Calculations on Rb3Cr4F12 (R-3) with r2SCAN+U yield a density ρ of 4.06 g/cm³. Calculations on Zr3Te3SeS (R-3m) with r2SCAN meta-GGA yield a mean atomic volume of 27.2 Å^3/atom. Calculations on GaBe₃CuTe₅ (P1, No. 1) with r2SCAN meta-GGA yield a density ρ of 5.43 g/cm³, a decomposition energy ΔEd (compound minus competing phases) of 17 meV atom⁻¹ and an energy of cohesion of 3.35 eV/atom. Calculations on Pb₂BaI₆ (R3̄, No. 148) with r2SCAN with spin-orbit coupling yield a VB-edge spin splitting Δv from r2SCAN of 0.000 meV, a Rashba parameter at the VBM (r2SCAN) of 0.00 eV Å, a CB-edge spin splitting Δc from r2SCAN of 0.000 meV, a Rashba coupling strength αR at the bottom of the conduction band in r2SCAN of 0.00 eV Å and a valley splitting at the valence band maximum (r2SCAN) of 0.000 meV. Calculations on Na3Cu2Fe2O8 (Pm) with r2SCAN+U (remark: the magnetic order is undecided) yield a largest site-resolved magnetic moment of 3.92 Bohr magnetons, a magnetisation μ0M of 0.21 T, a magnitude of the spin polarization at the Fermi level of 100 % and a lowest energy among non-FM spin configurations, referenced to FM of -4 meV per magnetic atom. With r2SCAN+U, we obtain for ZnMn3O6 (R3) a total magnetic moment per atom of 0.00 μB/atom. With r2SCAN meta-GGA, we obtain for Cu₃YO₆ (C2/m, No. 12) a density ρ of 4.85 g/cm³, a decomposition energy ΔEd (compound minus competing phases) of 142 meV atom⁻¹ and an energy of cohesion of 4.64 eV/atom. Calculations on PbAgNa₂F₈ (P4, No. 75) with r2SCAN meta-GGA yield a ΔEf of -2.19 eV/atom. With r2SCAN+rVV10, we obtain for zinc blende CuBr a modulus of elasticity in shear of 10 GPa and an E-modulus of 30 GPa. Calculations on Ni₂LiKO₄ (C2/m, No. 12) with r2SCAN meta-GGA (remark: the magnetic order is undecided) yield a largest site-resolved magnetic moment of 0.83 Bohr magnetons, a magnetisation μ0M of 0.29 T and a lowest energy among non-FM spin configurations, referenced to FM of 0.0 meV per magnetic atom. Calculations on Cr₃Fe₂MgO₈ (R3̄m, No. 166) with r2SCAN meta-GGA yield a ΔEf of -2.26 eV/atom. With r2SCAN meta-GGA, we obtain for AgCsF₅ (P2₁, No. 4) a largest site-resolved magnetic moment of 0.37 Bohr magnetons and a magnetisation μ0M of 0.00 T. With r2SCAN+rVV10, we obtain for PbMgP2S6 (R3) a mean atomic volume of 23.0 Å^3/atom. With DFT-LDA, we obtain for ThIr5 (P6/mmm) (compare: mixture) a V0 (LDA) of 17.06 Å^3/atom and an E_form calculated within the LDA of -0.376 eV/atom. When it is measured, the volume is 17.51 Å³/atom (diffraction). Calculations on MnTi₂Si₂ (C2/m, No. 12) with r2SCAN meta-GGA yield a largest site-resolved magnetic moment of 2.20 Bohr magnetons, a magnetisation μ0M of 0.00 T, a magnitude of the spin polarization at the Fermi level of 0.0 % and a lowest energy among non-FM spin configurations, referenced to FM of -8 meV per magnetic atom. Calculations on Mn₁₃Na₁₀P₁₂ (P4mm, No. 99) with r2SCAN meta-GGA (remark: the magnetic order is undecided) yield a total magnetic moment per atom of 0.14 μB/atom. Calculations on GaSr₂AsO₆ (Fm3̄m, No. 225) with r2SCAN meta-GGA yield a density ρ of 6.19 g/cm³, a decomposition energy ΔEd (compound minus competing phases) of 130 meV atom⁻¹ and an energy of cohesion of 5.00 eV/atom. With DFT (PBE), we obtain for TbAgZn (Pnma) (remark: 4f moments left out) a total magnetic moment per atom of 0.00 μB/atom. Calculations on CaLa4MgAg4 (P4/m) with r2SCAN meta-GGA yield a bulk modulus K of 47 GPa. Calculations on ThCu₂SrS₄ (Pc, No. 7) with HSE06 hybrid DFT yield a calculated smallest valence-to-conduction band separation at the same k-point of 2.41 eV. With r2SCAN meta-GGA, we obtain for BaCu3H5 (I4/mcm) a ΔEf of -0.08 eV/atom. With r2SCAN meta-GGA, we obtain for CuMnSb (P4/nmm, No. 129) a mean atomic volume of 17.9 Å^3/atom. Calculations on MoCaBa₂O₆ (I4/m, No. 87) with r2SCAN meta-GGA yield a total magnetic moment per atom of 0.00 μB/atom. With r2SCAN meta-GGA, we obtain for Cs2AgCuF5 (I4mm) (bands: r2scan) a bandwidth of the frontier d states of 0.67 eV, a t_max (frontier d bands) of 0.088 eV, a dimension of the network formed by the dominant hoppings tij of 2 and a spread of the on-site energies of the frontier d orbitals of 0.00 eV. Calculations on Cu₂NpSi₂ (I4/mmm, No. 139) (nonmagnetic calculation) with r2SCAN meta-GGA yield a mean atomic volume of 15.2 Å^3/atom. Calculations on NaLiPdO2 (Imm2) with r2SCAN+rVV10 yield a total magnetic moment per atom of 0.00 μB/atom. With HSE06 hybrid DFT, we obtain for CuK₂SbCl₆ (Fm3̄m, No. 225) a calculated energy band gap of 1.61 eV. With DFT (PBE), we obtain for PrSeI (Pnma, No. 62) a mean atomic volume of 31.3 Å^3/atom. With GW (G₀W₀@r2SCAN), we obtain for Hf₃TeSe₂S₃ (Cm, No. 8) (start: r²SCAN) a calculated energy band gap of 1.61 eV. With r2SCAN+rVV10, we obtain for tetragonal BiOCl (P4/nmm, No. 129) a modulus of elasticity in shear of 34 GPa and an E-modulus of 87 GPa. With HSE06 hybrid DFT, we obtain for Al₂MgSiP₄ (Cmc2₁, No. 36) a calculated energy band gap of 1.87 eV. With r2SCAN meta-GGA, we obtain for Al₃AgTe₅ (P2₁, No. 4) a density ρ of 4.84 g/cm³, a decomposition energy ΔEd (compound minus competing phases) of 30 meV atom⁻¹ and an energy of cohesion of 3.25 eV/atom.